Calculations on RhPt$_{3}$ (space group Pm$\bar{3}$m) (under 2 GPa pressure) with r²SCAN yield a volume per atom of 14.8 Å³ per atom.

When NbSe2 (P-6m2) is measured, the volume is 22.24 Å³/atom (diffraction). With r2SCAN+D3(BJ), we obtain for NbSe$_{2}$ (space group C2/m) a volume per atom of 21.9 Å³ per atom.

With LDA, we obtain for Sr$_{3}$Li$_{3}$P$_{2}$Sb (space group P$\bar{6}$2m) a volume per atom of 22.5 Å³ per atom.

With HISS, we obtain for Ta3Nb5Au2 (space group Amm2) (at 8 GPa) a volume per atom of 17.0 Å³ per atom.